{"compound": "PtCoSi", "space_group": "F-43m", "method": "SevenNet-0 (machine-learned potential)", "remark": "without LO-TO splitting", "maximum zone-center phonon frequency (no LO-TO splitting) [cm⁻¹]": 361}
{"compound": "CuBr", "space_group": "P4/nmm", "system": "on the lattice of CuI", "method": "PBE+D3(BJ)", "lowest optical-branch frequency at the BZ center (negative for an imaginary mode) [cm⁻¹]": -32.85}
{"compound": "α-Co", "space_group": "P63/mmc", "method": "PET-OMat-S (machine-learned potential)", "C44 [GPa]": 80.29, "Poisson's ratio (Voigt–Reuss–Hill average)": 0.244, "isotropic aggregate VP [km/s]": 5.505, "transverse elastic wave velocity in the polycrystal [km/s]": 3.206, "θD from the mean sound velocity [K]": 479.1, "measured": "C44 = 75.3 GPa (hexagonal, single crystal, 298 K, adiabatic), Poisson's ratio = 0.32 (α (hexagonal)), longitudinal speed of sound = 5.732 km/s, transverse speed of sound = 3.049 km/s (298 K), Debye temperature = 445 K (calorimetric, low-temperature limit)"}
{"compound": "GeSiO4", "space_group": "I41md", "method": "CHGNet 0.3.0 (machine-learned potential)", "V/N [A^3/atom]": 8.9}
{"compound": "ZrSi5N8", "space_group": "Pm", "method": "GFN1-xTB (tight binding)", "bulk elastic modulus [GPa]": 153}
{"compound": "SbScSe2Te", "space_group": "R3m", "system": "on the lattice of SbGaSe2Te", "method": "PBE+D3(BJ)", "average electron effective mass [m_e]": 0.53}
{"compound": "LiBeAs", "space_group": "P4/nmm", "method": "PBE", "calculated Eg (direct) [eV]": 1.304}
{"compound": "YRe2SiC", "space_group": "Cmcm", "method": "MACE-MPA-0 (machine-learned potential)", "V/N [A^3/atom]": 15.7}
{"compound": "Mg3SSe2", "space_group": "Imm2", "method": "SevenNet-l3i5 (machine-learned potential)", "remark": "without LO-TO splitting", "maximum zone-center phonon frequency (no LO-TO splitting) [cm⁻¹]": 319}
{"compound": "CoPt2Ni", "space_group": "Cmmm", "method": "PBE", "formation energy from the elements [eV per atom]": -0.09}
{"compound": "InGa3S4", "space_group": "P3m1", "method": "GW (G0W0 from PBE)", "calculated Eg (direct) [eV]": 2.246}
{"compound": "CdSnO3", "space_group": "C2/m", "system": "+2.4% uniaxial strain along [010]", "method": "TPSS", "remark": "doubtful", "direction-averaged hole mass mh (harmonic mean) [m_e]": 2.278}